PtMo2Se2Te4 (P-6m2), +2% biaxial strain in the (0001) plane | r2SCAN | average DOS within approximately ±0.2 eV of the Fermi level 0.348 states/eV per atom
BiMgKBr<sub>6</sub> (#149), under an applied pressure of 3 GPa | HSE06 | conduction-band effective mass 0.70 m₀
Pd<sub>3</sub>Co (#129) | LDA | net magnetization 0.6 μB per atom [measured: Pd3Co (alloy, Fm-3m): saturation moment per atom 0.85 μB (magnetic induction)]
SnAgCa<sub>4</sub>N<sub>2</sub> (#38), -1.2% axial strain in the [001] direction | r2SCAN | mean atomic volume 21 A^3/atom